Calculated properties

IrAl4Ge [I41/amd] by PBEsol + spin-orbit coupling -> ρa(300 K) 18 μΩ-cm, ρc(300 K) 17 μΩ-cm
AlB2-type VB2 [P6/mmm] by DFT-r2SCAN -> ρa(300 K) 9.2 μΩ-cm, ρc(300 K) 6.4 μΩ-cm [experimental value: resistivity 23 μΩ cm (298 K), resistivity 13 μΩ cm]
rhombohedral Zr2AlC [#166] by DFT-r2SCAN -> ρa(300 K) 18 μΩ-cm, ρc(300 K) 80 μΩ-cm
hexagonal CrPd5 [#189] by DFT-PBEsol -> ρa(300 K) 47 μΩ-cm, ρc(300 K) 150 μΩ-cm
hexagonal SrIn2 [#194] by DFT-r2SCAN -> ρa(300 K) 35 μΩ-cm, ρc(300 K) 79 μΩ-cm
rhombohedral Sc3Zr5N8 [#166] by DFT-r2SCAN -> ρa(300 K) 16 μΩ-cm, ρc(300 K) 17 μΩ-cm
delta-AuSn [P63/mmc] by DFT-r2SCAN -> ρa(300 K) 11 μΩ-cm, ρc(300 K) 15 μΩ-cm [experimental value: resistivity 11.1 μΩ cm (298 K), resistivity 10 μΩ cm (nickel arsenide structure, 298 K, approximate)]
Ni3Pt4Zn [I4/mmm] by DFT-PBEsol -> ρa(300 K) 11 μΩ-cm, ρc(300 K) 21 μΩ-cm
orthorhombic Y2RhIrAl [#44] by DFT-r2SCAN -> ρa(300 K) 21 μΩ-cm, electrical resistivity along the b axis at 300 K 67 μΩ-cm, ρc(300 K) 89 μΩ-cm
orthorhombic MnFe5Al6 [#65] by DFT-PBEsol -> ρa(300 K) 50 μΩ-cm, electrical resistivity along the b axis at 300 K 54 μΩ-cm, ρc(300 K) 32 μΩ-cm
NiPt [Pmma] by DFT-PBEsol -> ρa(300 K) 7.8 μΩ-cm, electrical resistivity along the b axis at 300 K 5.9 μΩ-cm, ρc(300 K) 7.8 μΩ-cm
orthorhombic Sc3NiC4 [#71] by DFT-r2SCAN -> ρa(300 K) 22 μΩ-cm, electrical resistivity along the b axis at 300 K 34 μΩ-cm, ρc(300 K) 92 μΩ-cm
orthorhombic Dy3Cu4Ge4 [#71] by DFT-r2SCAN -> ρa(300 K) 14 μΩ-cm, electrical resistivity along the b axis at 300 K 23 μΩ-cm, ρc(300 K) 34 μΩ-cm
orthorhombic Nb7B4C4 [#71] by DFT-r2SCAN -> ρa(300 K) 21 μΩ-cm, electrical resistivity along the b axis at 300 K 22 μΩ-cm, ρc(300 K) 69 μΩ-cm
orthorhombic Fe2CoAl [#71] by DFT-PBEsol -> ρa(300 K) 11 μΩ-cm, electrical resistivity along the b axis at 300 K 9.8 μΩ-cm, ρc(300 K) 12 μΩ-cm
Zr4CO [Pnc2] by DFT-r2SCAN -> ρa(300 K) 110 μΩ-cm, electrical resistivity along the b axis at 300 K 200 μΩ-cm, ρc(300 K) 160 μΩ-cm
hexagonal TbPtIn [#189] by DFT-r2SCAN -> ρa(300 K) 76 μΩ-cm, ρc(300 K) 29 μΩ-cm
BaIrCuAl5 [Imm2] by DFT-r2SCAN -> ρa(300 K) 11 μΩ-cm, electrical resistivity along the b axis at 300 K 29 μΩ-cm, ρc(300 K) 27 μΩ-cm
hexagonal Zr4C2SbSe [#187] by DFT-r2SCAN -> ρa(300 K) 28 μΩ-cm, ρc(300 K) 91 μΩ-cm
orthorhombic LiRh3 [#44] by DFT-r2SCAN -> ρa(300 K) 7.5 μΩ-cm, electrical resistivity along the b axis at 300 K 19 μΩ-cm, ρc(300 K) 12 μΩ-cm
MoB3 [R-3m] by DFT-r2SCAN -> ρa(300 K) 19 μΩ-cm, ρc(300 K) 19 μΩ-cm
orthorhombic LaPtSi2 [#63] by PBEsol + spin-orbit coupling -> ρa(300 K) 18 μΩ-cm, electrical resistivity along the b axis at 300 K 47 μΩ-cm, ρc(300 K) 20 μΩ-cm
hexagonal YZnSn [#194] by PBEsol + spin-orbit coupling -> ρa(300 K) 19 μΩ-cm, ρc(300 K) 39 μΩ-cm
B19 WIr by DFT-r2SCAN -> ρa(300 K) 12 μΩ-cm, electrical resistivity along the b axis at 300 K 12 μΩ-cm, ρc(300 K) 12 μΩ-cm
rhombohedral Pd3Tl2S2 [#166] by PBEsol + spin-orbit coupling -> ρa(300 K) 62 μΩ-cm, ρc(300 K) 60 μΩ-cm
Co3NiPt4 [I4/mmm] by DFT-PBEsol -> ρa(300 K) 4.1 μΩ-cm, ρc(300 K) 5.3 μΩ-cm
PtSi2 [Pnnm] by PBEsol + spin-orbit coupling -> ρa(300 K) 33 μΩ-cm, electrical resistivity along the b axis at 300 K 17 μΩ-cm, ρc(300 K) 49 μΩ-cm
V2H [I41/amd] by DFT-r2SCAN -> ρa(300 K) 23 μΩ-cm, ρc(300 K) 32 μΩ-cm
tetragonal Ti2Rh [#139] by DFT-r2SCAN -> ρa(300 K) 8.2 μΩ-cm, ρc(300 K) 16 μΩ-cm
Ti2InC MAX phase by DFT-r2SCAN -> ρa(300 K) 8.7 μΩ-cm, ρc(300 K) 42 μΩ-cm [experimental value: resistivity 20 μΩ cm (polycrystal, 295 K), resistivity 20 μΩ cm (300 K)]
tetragonal Pt2RhSn [#123] by PBEsol + spin-orbit coupling -> ρa(300 K) 45 μΩ-cm, ρc(300 K) 31 μΩ-cm
Sc2Rh4InGa [P4/mmm] by DFT-r2SCAN -> ρa(300 K) 9.4 μΩ-cm, ρc(300 K) 8.8 μΩ-cm